PBE predicts that K₂TiMoO₆ (P4/mmm) has a DOS within ~0.2 eV of E_F of 0.095 states/eV per atom.
PBE gives TiWO₄ (Cmmm) a DOS within ~0.2 eV of E_F of 0.624 states/eV per atom, a Voigt–Reuss–Hill shear modulus of 110.0 GPa, a polycrystalline Young's modulus (Hill) of 285.4 GPa, a ν (Hill average) of 0.297, a v_L (polycrystal) of 7.171 km/s and a polycrystalline shear wave velocity of 3.853 km/s.
PBE predicts that Co₂NiAg (F4̄3m) (under 10 GPa pressure) has a DOS within ~0.2 eV of E_F of 1.344 states/eV per atom, a Fermi-surface average of v_F of 1.874 10⁵ m/s, a spin polarization near the Fermi level of -78.02 % and a largest local spin magnetic moment μ_spin of 1.857 Bohr magnetons.
revTPSS gives BiFeO₃ (bismuth ferrite) (R3c) ((0001) plane strained biaxially by +1%, remaining dimensions unchanged) (remark: not the ground state) a DOS within ~0.2 eV of E_F of 0.560 states/eV per atom, a spin polarization near the Fermi level of -48.45 % and a largest local spin magnetic moment μ_spin of 3.220 Bohr magnetons. Measurements on BiFeO3 (R3c) find an ordered moment of 3.9 μB (for Fe, give or take 0.2, including the spin that spreads onto neighbouring oxygen, at 5 K, by inelastic neutron scattering, on a single crystal).
PBE predicts that Ge3C (P-6m2) has a DOS within ~0.2 eV of E_F of 0.221 states/eV per atom.
vdW-DF-C09 predicts that Au₂InScF₆ (Fm3̄m) has a DOS within ~0.2 eV of E_F of 0.328 states/eV per atom.
PBE gives PtSn₄ (Ccce) ((001) plane strained biaxially by -3.6%) a DOS within ~0.2 eV of E_F of 0.289 states/eV per atom.
r²SCAN predicts that Hf₄Al₂CN (P3̄m1) has a DOS within ~0.2 eV of E_F of 0.341 states/eV per atom.